Q: What does optB88-vdW//rev-vdW-DF2 give for the (113) surface of TiSi2 (space group Fddd) (outer planes as cut: Si/Si/Ti/Ti at depths of 0.0/0.6/0.8/1.4 Å, axes: 4.8 × 8.3 × 8.5 Å) (remark: not checked against measurements)?
A: The work function is 4.7 eV.
When TiSi2 (Fddd) is measured, the work function is 4 eV.

Task: estimate the RPBE on r2SCAN+rVV10 geometries result for bare Co(0001).
Answer: work function 4.8 eV

Q: What does r2SCAN give for (111) cleavage with Zr replacing Al atoms at the fracture plane in cubic Al (space group Fm-3m) (1 Zr per 4 primitive in-plane unit cells (planar density 3.63 × 10¹⁴ cm⁻²), electrically neutral cell, cleaved between layers initially 2.30 Å apart, Zr on the relaxed fracture surface)?
A: The work function (of the face with Zr) is 4.2 eV.

Q: What does r2SCAN give for the (100) surface of Ru (space group Fm-3m) (17.0 Å slab, relaxed in the 1×1 cell, cut between atomic planes 1.89 Å apart) (remark: r2SCAN probably overstates the clean faces' magnetism)?
A: The work function is 4.9 eV.
In the lab, Ru (hcp, P63/mmc) shows a work function of 5.1 eV ((100) face).

Task: estimate the PBEsol result for 1/4 ML Cl on Ir(111) (remark: the added element's arrangement is assumed).
Answer: work function 4.9 eV

Q: What does r2SCAN+rVV10//rev-vdW-DF2 give for an orthorhombic ZrSi2(111) slab (space group Cmcm) (outer planes as cut: Si2/Si/Zr/Zr at depths of 0.0/0.8/0.9/1.7 Å, axes: 3.7 × 14.8 × 3.7 Å) (remark: not checked against measurements)?
A: The work function is 4.6 eV.
Measurements on ZrSi2 (Cmcm) find a work function of 3.9 eV.

Task: estimate the r2SCAN+rVV10//rev-vdW-DF2 result for an orthorhombic IrSi(102) slab (space group Pnma) (outer planes as cut: Ir/Si/Ir/Si at depths of 0.0/0.6/0.9/1.0 Å, axes: 5.6 × 3.3 × 6.3 Å) (remark: not checked against measurements).
Answer: work function 5.2 eV
In experiments on IrSi (Pnma), the work function is 5.08 eV (photoemission in UHV).

Q: What does optB88-vdW//rev-vdW-DF2 give for the (112) surface of WSi2 (space group I4/mmm) (outer planes as cut: W/Si/Si/W at depths of 0.0/0.7/1.3/2.0 Å, axes: 3.2 × 3.2 × 7.9 Å) (remark: not checked against measurements)?
A: The work function is 4.1 eV.
Measurements on WSi2 (I4/mmm) find a work function of 4.7 eV (300 K).

Task: estimate the rev-vdW-DF2 result for a cubic NiAl(210) slab (space group Pm-3m) (outer planes as cut: Al/Ni/Al/Ni at depths of 0.0/0.6/1.3/1.9 Å) (remark: not checked against measurements).
Answer: work function 4.5 eV
Experiment gives NiAl (CsCl structure (B2), Pm-3m) a work function of 4.81 eV ((110) face, photoemission low-energy cutoff).

Q: What does RPBE//rev-vdW-DF2 give for a cubic Mo3Al(111) slab (space group Pm-3n) (outer planes as cut: Mo3/Al/Mo3/Al at depths of 0.0/0.7/1.4/2.1 Å) (remark: not checked against measurements)?
A: The work function is 3.9 eV.

Task: estimate the rev-vdW-DF2 result for the (10-10) surface of Ti5Si3 (space group P63/mcm) (outer planes as cut: Ti2/Ti2/Ti2Si2/Ti2 at depths of 0.0/0.5/2.2/3.8 Å) (remark: not checked against measurements).
Answer: work function 4.0 eV
In experiments on Ti5Si3 (P63/mcm), the work function is 3.71 eV.

Q: What does rev-vdW-DF2 give for an orthorhombic TiSi(110) slab (space group Pnma) (outer planes as cut: Ti/Si/Si/Ti at depths of 0.0/0.4/0.7/1.1 Å, axes: 6.5 × 3.6 × 5.0 Å) (remark: not checked against measurements)?
A: The work function is 4.2 eV.

Q: What does RPBE give for one layer of pseudomorphic Ag on Pt(111) (remark: the added element's arrangement is assumed)?
A: The work function is 4.5 eV.

Q: What does RPBE//rev-vdW-DF2 give for a tetragonal MoSi2(112) slab (space group I4/mmm) (outer planes as cut: Mo/Si/Si/Mo at depths of 0.0/0.6/1.3/2.0 Å, axes: 3.2 × 3.2 × 7.9 Å) (remark: not checked against measurements)?
A: The work function is 3.3 eV.
Experimentally, MoSi2 (I4/mmm) has a work function of 4.73 eV.

Task: estimate the PBEsol result for a NiSi2(223) slab (fluorite structure, unreconstructed, vicinal to (111), terraces terminated by a complete Si-Ni-Si trilayer, second most stable edge termination in PBEsol at mid-range chemical potentials, lowest-coordinated atom 5-fold Si, Si excess of 1 per period relative to bulk plus terraces) (remark: not checked against measurements).
Answer: work function 4.7 eV

Task: estimate the rev-vdW-DF2 result for a hexagonal NbSi2(11-20) slab (space group P6_422) (outer planes as cut: Si2/Nb2Si2/NbSi2/Si2 at depths of 0.0/0.1/1.3/2.4 Å) (remark: not checked against measurements).
Answer: work function 4.4 eV
In experiments on NbSi2 (P6222), the work function is 4.34 eV.

Task: estimate the PBEsol result for Cu(111) with 1/4 ML of substitutional Zr in the topmost layer (remark: the added element's arrangement is assumed).
Answer: work function 3.5 eV

Task: estimate the rev-vdW-DF2 result for the (11-21) surface of Ni2Al3 (space group P-3m1) (outer planes as cut: Al/Ni/Al/Al at depths of 0.0/0.3/0.7/1.2 Å, axes: 4.0 × 4.0 × 4.9 Å) (remark: not checked against measurements).
Answer: work function 4.5 eV

Task: estimate the r2SCAN+rVV10 on rescaled PBEsol geometries result for the (2 2 -1)-oriented surface of cubic RuAl (space group Pm-3m) (miscut from (110), not reconstructed, energetically preferred edge in PBEsol at the middle of the chemical potential range, most undercoordinated atom aluminum with 7 neighbors, 0.5 Al atoms per period above the bulk-plus-terrace count) (remark: not checked against measurements).
Answer: work function 4.7 eV

Task: estimate the optB88-vdW//rev-vdW-DF2 result for the (102) surface of Rh2Si (space group Pnma) (outer planes as cut: Rh/Rh/Rh/Rh at depths of 0.0/0.1/0.3/0.7 Å, axes: 5.5 × 3.9 × 7.4 Å) (remark: not checked against measurements).
Answer: work function 4.9 eV

Task: estimate the PBEsol result for an epitaxial Ag monolayer with the in-plane lattice constant of its W(110) substrate (remark: the clean slab's structure differs between functionals; the added element's arrangement is assumed).
Answer: work function 4.6 eV

Task: estimate the RPBE//rev-vdW-DF2 result for a tetragonal NbAl3(110) slab (space group I4/mmm) (outer planes as cut: AlNb/Al2/AlNb/Al2 at depths of 0.0/1.4/2.7/4.1 Å, axes: 3.8 × 3.8 × 8.6 Å) (remark: not checked against measurements).
Answer: work function 4.0 eV

Q: What does r2SCAN+rVV10 on rescaled PBEsol geometries give for a cubic TiN(100) slab (space group Fm-3m) (unreconstructed surface) (remark: not checked against measurements)?
A: The work function is 2.9 eV.
In the lab, TiN (Fm-3m) shows a work function of 4.7 eV.

Task: estimate the LDA on rescaled PBEsol geometries result for a cubic Mo(211) slab (space group Im-3m) (unreconstructed surface) (remark: not checked against measurements).
Answer: work function 4.4 eV
Experiment gives the (211) surface of Mo (Im-3m) a work function of 4.36 eV ((211) face).